DFT results

When Fe2Cr4O15 [P1, triclinic] is calculated with r2SCAN+U+rVV10, the bulk modulus B is 23 GPa. When wurtzite-derived cadmium germanium nitride is calculated with r²SCAN, the bulk modulus B is 163 GPa. We ran r2SCAN+rVV10 on Ni8PtGa18S36 [C2/m, monoclinic] and found that its bulk modulus B is 45 GPa. We ran r²SCAN on BaTa2O3(PO4)2 [R-3m, rhombohedral] and found that its bulk modulus B is 88 GPa. When Li2MgHfO4 [P-4m2] is calculated with r²SCAN, the bulk modulus B is 122 GPa. We ran r²SCAN on K2HgGeS4 [I-42m, tetragonal] and found that its bulk modulus B is 28 GPa. When andradite garnet Ca3Fe2Si3O12 is calculated with r2SCAN+U, the bulk modulus B is 155 GPa. Experiment gives Ca3Fe2Si3O12 (Ia-3d) a bulk modulus of 157 GPa (andradite, garnet, single crystal, 298 K, adiabatic, 96 mol% andradite). We ran r2SCAN+rVV10 on La3CBi [Pm-3m, cubic] and found that its bulk modulus B is 67 GPa. We ran r2SCAN+rVV10 on CsRbGdLuO4 [P2/m] and found that its bulk modulus B is 91 GPa. When BaSrSi3O8 [P21/c] is calculated with r²SCAN, the bulk modulus B is 60 GPa. We ran r²SCAN on B3AsP2 [P3m1, trigonal] and found that its bulk modulus B is 159 GPa. We ran r²SCAN on MgCu3 [R-3m] and found that its bulk modulus B is 111 GPa. We ran r²SCAN on Mg2Pd5Si [Pbam, orthorhombic] and found that its bulk modulus B is 146 GPa. When osmium digermanide (OsGe2) [C2/m, monoclinic] is calculated with DFT-LDA, the bulk modulus B is 190 GPa. We ran r2SCAN+rVV10 on metallic silver (Ag) [Amm2, orthorhombic] and found that its bulk modulus B is 71 GPa. When Ag (phase not stated) is measured, the bulk modulus is 103.6 GPa (293 K, cubic, from single-crystal elastic constants). We ran r²SCAN on CsNb7W2Si18N36 [P-6m2, hexagonal] and found that its bulk modulus B is 71 GPa. We ran r2SCAN+D4 on Bi16Se3 [R-3m, rhombohedral] and found that its bulk modulus B is 31 GPa. We ran r²SCAN on ScZrCu2GeSi [I4mm, tetragonal] and found that its bulk modulus B is 130 GPa. When Ca3ZnO [Pm-3m] is calculated with r²SCAN, the bulk modulus B is 52 GPa. When NaAgMgGeO4 [Pc, monoclinic] is calculated with r²SCAN, the bulk modulus B is 88 GPa. We ran GGA-PBEsol on AgPbRu2O7 [Imma, orthorhombic] and found that its bulk modulus B is 177 GPa. When Sc2C [R-3m] is calculated with r²SCAN, the bulk modulus B is 85 GPa. We ran GGA-PBEsol on Lu3AgCu2S6 [P31m, trigonal] and found that its bulk modulus B is 84 GPa. When Ti5C3O2 [C2/m, monoclinic] is calculated with r²SCAN, the bulk modulus B is 253 GPa. When Ac2AlP3 [Pnma] is calculated with r²SCAN, the bulk modulus B is 70 GPa. We ran r²SCAN on Sn2Ge2O7 [P-1] and found that its bulk modulus B is 84 GPa. When Mg4In4SiTe12 [C2] is calculated with r2SCAN+rVV10, the bulk modulus B is 27 GPa. We ran r²SCAN on Os4Ir [I4/m] and found that its bulk modulus B is 411 GPa. In experiments on Ir0.2Os0.8 (alloy, P63/mmc), the bulk modulus is 420 GPa (synchrotron powder XRD in a diamond anvil cell). We ran r²SCAN on Li3Pr3W2O12 [Ia-3d] and found that its bulk modulus B is 132 GPa. We ran r²SCAN on PbMg15Te16 [P-4m2, tetragonal] and found that its bulk modulus B is 36 GPa. When K2PbSnIBrCl4 [P-1] is calculated with r2SCAN+rVV10, the bulk modulus B is 18 GPa. When MgAl2Te4 [Aem2] is calculated with r2SCAN+rVV10, the bulk modulus B is 32 GPa.